1. CaSrBa<sub>2</sub>Sb<sub>2</sub> (space group P-4m2): r2SCAN+SOC E<sub>form</sub> -0.99 eV atom⁻¹
2. Sc3In3Al2N8 (space group P2/m), -1% uniaxial strain along [010]: r²SCAN lattice parameter a 5.455 Å, b lattice parameter 6.259 Å, unit cell dimension c 5.506 Å, mass density 6.057 g cm⁻³, mean nearest-neighbour distance 2.176 Å, shortest bond length from Al to its first coordination sphere 2.120 Å
3. Cu<sub>2</sub>Se (space group Pn-3m): GGA-PBEsol atomic volume 22.7 Å^3/atom; vs expt.: Cu2Se (F-43m): volume = 16.60 Å³/atom (diffraction)
4. NiCN<sub>2</sub> (space group P-6m2): BEEF-vdW largest local magnetic moment (spin contribution) 1.332 Bohr magnetons